Calculated properties

HISS predicts that an iron atom occupying a nickel lattice site (Fe_Ni) in NiC2N2S2 (#12) (1 in 4) has a calculated width of the largest electronic gap close to E_F of 3.148 eV, a calculated ε(lowest unoccupied) − ε(highest occupied) of 3.148 eV, a net spin magnetisation per cell of 8 Bohr magnetons and a largest local spin magnetic moment μ_spin of 1.771 Bohr magnetons. Measurements on undoped NiC2N2S2 (C2/m) find a band gap of 2.5 eV (powder, diffuse reflectance).
DFT (PBEsol) gives Nb3MoCN2 (Immm) a bulk modulus of 303 GPa.